We ran r²SCAN on Co1 Sn1 (P6/mmm, No. 191) and found that its volume per atom is 17 Å^3/atom.
We ran HSE on ZnMoN2 (P63/mmc) and found that its calculated minimum vertical gap between the valence and conduction bands is 2.36 eV.
We ran r2SCAN+U on Fe8 Ge3 O16 (Cm, No. 8) and found that its largest atom-resolved magnetic moment is 3.96 μ_B, its magnetisation μ<sub>0M</sub> is 0.00 T and its lowest energy among non-FM spin configurations, referenced to FM is -76 meV per magnetic atom.
We ran HSE on Li3 O4 Ta1 (Pmn2<sub>1</sub>, No. 31) and found that its calculated band gap is 7.0 eV. Experiment gives Li3 O4 Ta1 (alloy, Fm-3m) a band gap of 4.65 eV.
We ran r²SCAN on Eu2 Rh1 Si3 (C222<sub>1</sub>, No. 20) and found that its modulus of rigidity (G) is 45 GPa and its E-modulus is 114 GPa.
We ran r²SCAN on Ga1 Ge5 Mn6 Tm1 (Cmm2, No. 35) (remark: 4f moments left out) and found that its net spin moment is 0.0 μB per atom.
We ran r2SCAN+rVV10 on Cu1 In5 Te8 (C2, No. 5) and found that its net spin moment is 0.0 μB per atom.
When F6 K1 Sb1 (Cmcm, No. 63) is calculated with GGA-PBE, the volume per atom is 27 Å^3/atom.
We ran r2SCAN+U on F6 Fe1 Ni1 (P-1, No. 2) and found that its largest atom-resolved magnetic moment is 3.98 μ_B, its magnetisation μ<sub>0M</sub> is 0.00 T and its lowest energy among non-FM spin configurations, referenced to FM is -34 meV per magnetic atom.
When Pb2 Pd3 S2 (Imma, No. 74) (temperature: 800) is calculated with PET-MAD, the linear thermal expansivity α averaged over 300–800 K in MD with a foundation potential is 17.7 ppm/K and the difference between the highest and lowest axial thermal expansion coefficients over 300–800 K from molecular dynamics with a universal machine-learning potential is 30.8 ppm/K.
We ran r²SCAN on Mg4CdPbBi2 (R3m) and found that its ΔH<sub>f</sub> is -0.2 eV/atom.
When Cr1 Li3 O6 V2 (C2/m, No. 12) is calculated with r2SCAN+U, the largest atom-resolved magnetic moment is 2.41 μ_B, the magnetisation μ<sub>0M</sub> is 0.00 T and the lowest energy among non-FM spin configurations, referenced to FM is -56 meV per magnetic atom.
We ran GGA-PBE on Ca2 Eu1 Ni3 Si3 (P-62m, No. 189) and found that its mass per unit volume is 4.63 g/cm³, its decomposition energy (negative if stable) is 76 meV/atom, its cohesive energy (E<sub>coh</sub>) is 4.27 eV/atom and its DOS(E<sub>F</sub>) is 0.92 per eV per atom.
When Fe3 O10 S2 (P-1, No. 2) is calculated with r2SCAN+U, the mass per unit volume is 3.74 g/cm³.
We ran HSE on Cs2CaCoO4 (P21/m) and found that its bandgap calculated with the HSE06 hybrid functional is 3.10 eV.
When Pt1 Rh2 (P6<sub>3</sub>/mcm, No. 193) is calculated with GGA-PBEsol, the net spin moment is 0.0 μB per atom.